Calculated properties

delafossite LaCuO2 in R-3m; HSE; calculated band gap E_g: 3.9 eV
orthorhombic ordered LuP0.75Sb0.25 in Cmmm, orthorhombic; HSE; calculated band gap E_g: 0.0 eV
tetragonal WLiRbO4 in I-4, tetragonal, [001] axis strained uniaxially by -1.2%; mBJ; calculated band gap E_g: 6.5 eV
Ba2ScAgO4 in P4/mmm; HSE; calculated band gap E_g: 3.2 eV
HfSeH2 in R3m, -1.5% biaxial strain in the (0001) plane; DD-r²SCANH; calculated band gap E_g: 1.0 eV
orthorhombic B2NP in Pmc21, orthorhombic; M06-HF; calculated band gap E_g: 6.3 eV
rhombohedral ordered Ge0.5Si0.5C in R3m, rhombohedral, [0001] axis strained uniaxially by -0.5%; B3LYP; calculated band gap E_g: 1.9 eV
triclinic ordered YAl0.5In0.5I4 in P-1, triclinic; evGW@r²SCAN; calculated band gap E_g: 2.5 eV
orthorhombic Al5Rh3 in Cmm2, orthorhombic; revTPSS; calculated band gap E_g: 0.0 eV
yuanjiangite (SnAu), [1-100] axis strained uniaxially by +1%; HISS; calculated band gap E_g: 0.0 eV [lab value: unstrained SnAu (B8_1, P63/mmc): band gap 0 eV (a metal, no gap)]
monoclinic HfMgO3 in C2/m, monoclinic; PBE0+SOC; calculated band gap E_g: 5.4 eV
orthorhombic Al2GaN3 in Immm, orthorhombic, ε = -2.4% along [010], all other strain components zero; MN12-SX; calculated band gap E_g: 4.7 eV [lab value: Al2GaN3 (alloy, P63mc): band gap 4.87 eV (film, optical transmittance and reflectance)]
cubic CsO4Br in F-43m, cubic; RS-DDH; calculated band gap E_g: 8.3 eV
cubic PdPtLa2 in Fm-3m, cubic; HSE; calculated band gap E_g: 0.0 eV
rhombohedral CrCuSe2 in R3m, rhombohedral, pressure: 5 GPa; HSE; calculated band gap E_g: 0.6 eV
tetragonal Au6PdCd in I4/mmm, tetragonal, pressure: 4 GPa; HSE; calculated band gap E_g: 0.0 eV